{"compound": "trigonal In₂AlAsSb₂", "space_group": "P3m1", "system": "S on the Sb site (next to 1 Al and 3 In), 1 out of 8", "method": "PET-OMat-S (machine-learned potential)", "energy of substitution [eV]": -0.78}
{"compound": "L10 NiPt(110) surface", "space_group": "P4/mmm", "system": "film thickness 9.6 Å", "method": "LDA (VWN)", "N(E) within ~0.2 eV of E_F [states/eV per atom]": 1.770, "spin polarisation in the vicinity of the Fermi level [%]": -48.92, "highest spin magnetic moment among all atomic sites [μ_B]": 0.764}
{"compound": "monoclinic ReMoS₂Se₂", "space_group": "C2/m", "system": "atomically thin sheet, 1L", "method": "PBE+D3(BJ)", "N(E) within ~0.2 eV of E_F [states/eV per atom]": 0.482}
{"compound": "trigonal tellurium", "space_group": "P3₁21", "method": "PBE+D3(BJ)", "remark": "doubtful", "a-axis lattice constant [Å]": 4.326, "lab value": "a = 4.46, c = 5.95 Å (trigonal)"}
{"compound": "trigonal Mg₂PCl(11-20) surface", "space_group": "P3m1", "system": "film thickness 5.9 Å", "method": "HSE06@PBE", "theoretical band gap E_g [eV]": 1.89}
{"compound": "Sr2CaMgF8", "space_group": "I4/mmm", "method": "GGA-PBE", "electron effective mass [m_e]": 0.56}
{"compound": "MoSSe", "space_group": "P-3m1", "system": "sheet, 2 layers", "method": "HSE06@PBE", "electron affinity [eV]": 3.33}
{"compound": "orthorhombic MoPtNi", "space_group": "Imm2", "method": "RPBE", "theoretical band gap E_g [eV]": 0.00}
{"compound": "orthorhombic Al₂In₂AsSb₃", "space_group": "Amm2", "method": "PBE0", "theoretical band gap E_g [eV]": 1.28}
{"compound": "diiridium phosphide", "system": "slab cut parallel to the (111) plane, approximately 10 Å thick, with Rh on the outermost Ir sites", "method": "optB88-vdW", "workfunction [eV]": 4.85}
{"compound": "trigonal In₂GaAs₃", "space_group": "P3m1", "system": "Ge on the Ga site (site 1 of 2), 1 out of 6", "method": "GGA-PBE", "a-axis lattice constant [Å]": 4.278, "lattice parameter c [Å]": 21.02, "mean dopant-site bond length (CN = 4) [Å]": 2.594, "relative change in volume per atom [%]": 0.508}
{"compound": "delta-tungsten mononitride(11-20) surface", "space_group": "P-6m2", "system": "film thickness 11.5 Å", "method": "WC", "remark": "doubtful: it includes the strain energy of another functional's geometry", "surface formation energy [J/m^2]": 2.03}
{"compound": "rhombohedral Sc₂GaAlO₆", "space_group": "R3", "system": "neutral Sc monovacancy (site 1 of 2), 40-atom supercell", "method": "GGA-PBEsol", "total magnetic moment per cell [μ_B]": 3, "highest spin magnetic moment among all atomic sites [μ_B]": 0.346}
{"compound": "WMoSe4", "space_group": "Pmma", "method": "LDA", "harmonic average of the effective mass of holes over crystal directions [m_e]": 0.885}
{"compound": "2H-tungsten disulphide", "space_group": "P6₃/mmc", "system": "atomically thin sheet, N = 3 layers", "method": "rev-vdW-DF2", "electron affinity [eV]": 4.24, "lab value": "WS2 (R3m): electron affinity 3.62 eV (film, 1 layer, inverse photoemission with UPS)"}
{"compound": "wulfenite (lead(II) molybdate)", "system": "(001) face, film thickness 12.0 Å", "method": "HSE06@PBE", "electron affinity [eV]": 3.92}